{"formula": "tetragonal HfPdAu", "sg": "P4/nmm, No. 129", "case": "(110) surface plane", "xc": "RPBE", "DFT (RPBE) adsorption energy for H* [eV]": -0.32, "E_ads of CO (RPBE) [eV]": -0.91, "DFT-RPBE adsorption energy of atomic hydrogen minus that of CO [eV]": 0.60}
{"formula": "WAlGe", "sg": "Fdd2", "xc": "DFT (r2SCAN)", "modulus of elasticity in shear [GPa]": 109, "elastic modulus [GPa]": 275}
{"formula": "monoclinic WMoO₆", "sg": "P2₁/m, No. 11", "xc": "r2SCAN+U+rVV10", "bulk modulus B_0 [GPa]": 71}
{"formula": "orthorhombic MgBe₃TeSe₃", "sg": "Pmn2₁, No. 31", "xc": "DFT (r2SCAN)", "computed VBM–CBM gap [eV]": 3.51}
{"formula": "Cs6RbSiAs7S15", "sg": "P1", "xc": "an optimally tuned hybrid (PBE-based, with a spin-orbit correction)", "computed direct–fundamental bandgap difference (optimally tuned hybrid functional) [eV]": 0.04}
{"formula": "monoclinic CsNbOF₄", "sg": "C2, No. 5", "xc": "rev-vdW-DF2", "enthalpy of formation [eV per atom]": -3.16}
{"formula": "La2SnS5", "sg": "Pbam", "case": "(010) surface", "xc": "r2SCAN+rVV10", "surface energy σ [J/m2]": 0.63}
{"formula": "monoclinic Ba₄Be₃SiO₆N₂", "sg": "C2/m, No. 12", "xc": "an optimally tuned hybrid (PBE-based)", "SR exact-exchange weight from optimal tuning [%]": 23.3, "WF spread Ω for the orbital used to tune the hybrid [Å²]": 2.20}
{"formula": "cubic CsBeVO₄", "sg": "F4̄3m, No. 216", "case": "(110) surface plane", "xc": "DFT (r2SCAN)", "remark": "may be polar", "surface energy σ [J/m2]": 1.84}
{"formula": "tetragonal Ra₂MgO₂F₂", "sg": "I4/mmm, No. 139", "xc": "hybrid DFT (HSE06)", "computed minimum direct band gap [eV]": 4.43, "computed E_gap with SO coupling [eV]": 4.19}
{"formula": "tetragonal HfZr₄Ge₃", "sg": "I4/mcm, No. 140", "case": "(101) surface plane", "xc": "DFT (r2SCAN)", "surface energy σ [J/m2]": 1.74}
{"formula": "monoclinic MgAl₆O₁₀", "sg": "Cm, No. 8", "xc": "DFT (r2SCAN)", "enthalpy of formation [eV per atom]": -3.25}
{"formula": "tetragonal SrScRh₃Sn₂", "sg": "P4/nmm, No. 129", "xc": "r2SCAN+rVV10", "bulk modulus B_0 [GPa]": 86}
{"formula": "tetragonal Zr₅C₄N", "sg": "I4/m, No. 87", "case": "Cu in dilute solid solution", "xc": "DFT (r2SCAN)", "ΔH_sol(Cu) [eV]": 1.86, "enthalpy of solution of Cu at saturation [eV]": 1.95, "Cu solute misfit volume ΔV [Å³]": 8.9, "excess of the dissolution enthalpy at saturation over its element-referenced value [eV]": 0.09}
{"formula": "tetragonal GaB₃As₄", "sg": "I4̄2m, No. 121", "xc": "r2SCAN+rVV10", "computed VBM–CBM gap [eV]": 1.02}
{"formula": "Cu(NO3)2", "sg": "I41/a", "case": "(001) surface", "xc": "r2SCAN+U", "surface energy σ [J/m2]": 0.04}
{"formula": "WIr8Tl", "sg": "I4/mmm", "xc": "DFT (r2SCAN)", "enthalpy of formation [eV per atom]": -0.04}
{"formula": "trigonal AlSi₄C₄N", "sg": "P3m1, No. 156", "xc": "hybrid DFT (HSE06)", "computed minimum direct band gap [eV]": 3.83}
{"formula": "tetragonal CsRh₃O₆", "sg": "P4̄, No. 81", "case": "(110) surface plane", "xc": "RPBE", "DFT (RPBE) adsorption energy for O* [eV]": 1.95}
{"formula": "monoclinic V₅O₉", "sg": "C2/c, No. 15", "xc": "DFT (r2SCAN)", "modulus of elasticity in shear [GPa]": 59, "elastic modulus [GPa]": 153}
{"formula": "orthorhombic Bi(SeO₃)Cl", "sg": "Pnma, No. 62", "xc": "r2SCAN+rVV10", "volume [A^3/atom]": 17.0, "expt.": "Bi(SeO3)Cl (Pna21): volume = 18.27 Å³/atom (diffraction)"}
{"formula": "Zn(OH)Cl", "sg": "Pbca", "xc": "DFT (r2SCAN)", "enthalpy of formation [eV per atom]": -1.35}
{"formula": "cubic NiAsTe", "sg": "P2₁3, No. 198", "case": "(100) surface plane, slab: large", "xc": "DFT (r2SCAN)", "energy of hydrogen adsorption with the regularized-restored SCAN (r²SCAN) functional [eV]": 0.03, "adsorption energy of CO calculated with the r²SCAN functional [eV]": -0.87, "atomic hydrogen adsorption energy minus CO adsorption energy from the r²SCAN meta-GGA [eV]": 0.90}
{"formula": "Bi4MgS7", "sg": "C2/m", "xc": "r2SCAN+rVV10", "volumetric mass density [g/cm3]": 6.16, "energy above the convex hull of competing phases [meV/atom]": 5, "cohesive energy E_c [eV per atom]": 3.45}
{"formula": "hexagonal Be₇O₆S", "sg": "P6₃, No. 173", "xc": "hybrid DFT (HSE06)", "computed VBM–CBM gap [eV]": 7.77}
{"formula": "Mn12BP23", "sg": "P1", "xc": "DFT (r2SCAN)", "remark": "the magnetic order is undecided", "magnetization M [μ_B/atom]": 0.08}
{"formula": "trigonal MgZnAl₂O₅", "sg": "P3m1, No. 156", "xc": "DFT (r2SCAN)", "computed minimum direct band gap [eV]": 3.87}
{"formula": "hexagonal LiTaO₂", "sg": "P6₃/mmc, No. 194", "xc": "r2SCAN+rVV10", "volumetric mass density [g/cm3]": 9.73, "energy above the convex hull of competing phases [meV/atom]": -43, "cohesive energy E_c [eV per atom]": 6.55}
{"formula": "orthorhombic ScNiAl", "sg": "Pnma, No. 62", "xc": "DFT (r2SCAN)", "volume [A^3/atom]": 15.8}
{"formula": "rhombohedral Ge₃₁As₁₂", "sg": "R32, No. 155", "xc": "DFT (r2SCAN)", "magnetization M [μ_B/atom]": 0.00}
{"formula": "Fe6AlGe", "sg": "P4/mmm", "case": "(112) surface", "xc": "DFT (r2SCAN)", "E_vac − E_F [eV]": 4.69}
{"formula": "tetragonal TiTa₂Tl", "sg": "P4/nmm, No. 129", "xc": "DFT (r2SCAN)", "volume [A^3/atom]": 19.8}